Simulation summary

We ran r²SCAN on YAu2Zn5 (space group Immm) (-0.75% biaxial strain in the (001) plane) and found that its cell volume per atom is 17 Å3/atom.
We ran r²SCAN on Be2SnGePAs3 (space group P1, triclinic) (at 1 GPa) and found that its cell volume per atom is 20 Å3/atom.
We ran PET-MAD-S 1.6 (machine-learned potential) on ZrTi2VC4 (space group C2/m, monoclinic) (-2.4% biaxial strain in the (001) plane) and found that its cell volume per atom is 10 Å3/atom.
We ran SevenNet-0 (machine-learned potential) on Hf3Ru4Zn (space group R-3m) and found that its cell volume per atom is 16 Å3/atom.
When RuPt6Ni (space group P4/mmm, tetragonal) is calculated with GGA-PBEsol, the cell volume per atom is 14 Å3/atom.
We ran r²SCAN on wurtzite indium(III) nitride (space group P63mc, hexagonal) (+2.25% biaxial strain in the (0001) plane) and found that its cell volume per atom is 16 Å3/atom. As measured, unstrained InN (P63mc) has a volume of 15.39 Å³/atom (diffraction).
We ran HSE on KIrTe2 (space group P-3m1, trigonal) and found that its cell volume per atom is 28 Å3/atom.
We ran MACE-MPA-0 (machine-learned potential) on KLiSn4Cl10 (space group I422, tetragonal) and found that its cell volume per atom is 29 Å3/atom.
We ran HSE on Ca3GeO5 (space group P-43m, cubic) (-1.5% biaxial strain in the (001) plane) and found that its cell volume per atom is 14 Å3/atom.
When HfZr3Ti3Tl (space group P3m1, trigonal) is calculated with PET-OMAD-S (machine-learned potential), the cell volume per atom is 20 Å3/atom.
When Hg9Li (space group Pmmm) is calculated with r²SCAN, the cell volume per atom is 24 Å3/atom.
When Mn6SiGeC2 (space group I-42m) (+2% biaxial strain in the (001) plane) is calculated with r²SCAN, the cell volume per atom is 12 Å3/atom.
When LiNbO3-type zinc tin trioxide is calculated with GGA-PBEsol, the cell volume per atom is 11 Å3/atom.
We ran r²SCAN on InGaPSb (space group R3m, rhombohedral) (-3% uniaxial strain along [11-20]) and found that its cell volume per atom is 27 Å3/atom.
We ran r²SCAN+D3(BJ) on Sn4H6Cl10Si4 (space group P-1, triclinic) and found that its cell volume per atom is 25 Å3/atom.
When manganese ditelluride (space group R-3m, rhombohedral) (-2.4% biaxial strain in the (0001) plane) is calculated with rev-vdW-DF2, the cell volume per atom is 25 Å3/atom. When unstrained MnTe2 (Pa-3) is measured, the volume is 27.89 Å³/atom (diffraction).